Computed values

Calculations on Y3C2 (R-3m, no. 166) (under 1.5 GPa pressure) with r2SCAN meta-GGA yield an average DOS within approximately ±0.2 eV of the Fermi level of 0.282 states/eV per atom.
With SevenNet-l3i5 (machine-learned potential), we obtain for SrGa6 (Pm-3m) a formation energy from the elements of 0.1 eV per atom.
With TASK, we obtain for In2Al4As5Sb (P3m1, no. 156) (biaxially strained by +1% in the (0001) plane, cell otherwise fixed) a theoretical VBM–CBM gap of 1.6 eV.
With HSE06 hybrid DFT, we obtain for KOsF6 (R-3, no. 148) a lowest photon energy hν with α ≥ 10 μm⁻¹ of 6.550 eV, a power reflection coefficient at 589 nm of 4.566 %, a RI at 589 nm of 1.544, a k at 589 nm of 0.000, a RI at 193 nm of 2.071 and a k at 193 nm of 0.077.
Measurements on unstrained ZrSi (B27, Pnma) find a band gap of 0 eV (metallic, no gap). With GGA-PBEsol, we obtain for beta-ZrSi (Cmcm) (+0.75% uniaxial strain along [100]) a theoretical VBM–CBM gap of 0.0 eV.
Calculations on CeFeGe2 (Cmcm, no. 63) with GGA-PBEsol yield a formation energy from the elements of -0.6 eV per atom.
In experiments on V3O5 (C2/c) at ambient pressure, the volume is 10.17 Å³/atom (diffraction). With PET-OMat-S (machine-learned potential), we obtain for high-temperature V3O5 (C2/c) (at 5 GPa) an atomic volume of 11 Å3/atom.
With r²SCAN+D3(BJ), we obtain for RuO4 (C2/c, no. 15) (under biaxial strain of +2% in the (001) plane) an atomic volume of 15 Å3/atom.
Calculations on In2Al3NP4 (R3m, no. 160) with GFN1-xTB (tight binding) yield an arithmetic mean of the Voigt and Reuss shear moduli of 26.40 GPa, a Hill Young's modulus E_H of 70.17 GPa, an elastic modulus C11 of 103.0 GPa, an elastic modulus C12 of 53.52 GPa, an elastic modulus C13 of 43.64 GPa and an elastic modulus C33 of 128.8 GPa.
With SevenNet-l3i5 (machine-learned potential), we obtain for Ag8Pd (P-3m1) a formation energy from the elements of 0.0 eV per atom.
With GGA-PBEsol, we obtain for Ba2CaSe3 (P-3m1, no. 164) (in the unit cell of Ba2CaS3) an arithmetic mean of the Voigt and Reuss shear moduli of 29.54 GPa, a Hill Young's modulus E_H of 77.40 GPa, an elastic modulus C11 of 103.0 GPa, an elastic modulus C12 of 39.67 GPa and an elastic modulus C13 of 58.24 GPa.
With HSE06 hybrid DFT, we obtain for AuNiS2 (C2/c, no. 15) a theoretical VBM–CBM gap of 0.0 eV.
With r²SCAN+D3(BJ), we obtain for W2VS3Se3 (Cm, no. 8) (under biaxial strain of -3% in the (100) plane) a unit cell dimension a of 15.77 Å, a unit-cell parameter b of 3.146 Å, a unit-cell parameter c of 7.128 Å, a density of 7.595 g/cm³, an average nearest-neighbor distance of 2.405 Å and a d_min(W–first shell) of 2.385 Å.
With LDA (VWN), we obtain for MnPd5Bi (P4/mmm, no. 123) (uud spin arrangement) a largest on-site spin moment of 3.879 Bohr magnetons.
With GGA-PBEsol, we obtain for CsCoS2 (Immm, no. 71) (under biaxial strain of -0.75% in the (100) plane) an average DOS within approximately ±0.2 eV of the Fermi level of 0.691 states/eV per atom, a spin polarization near the Fermi level of -33.85 %, a largest on-site spin moment of 0.450 Bohr magnetons, an energy relative to the unstrained structure of 0.541 meV/atom and a mean in-plane normal stress in the tension-positive convention of -0.351 GPa.
Calculations on Hf6RuRh (I4/mmm, no. 139) with PET-OMat-S (machine-learned potential) yield a lowest optical-branch frequency at the BZ center (negative for an imaginary mode) of 85.09 cm^-1.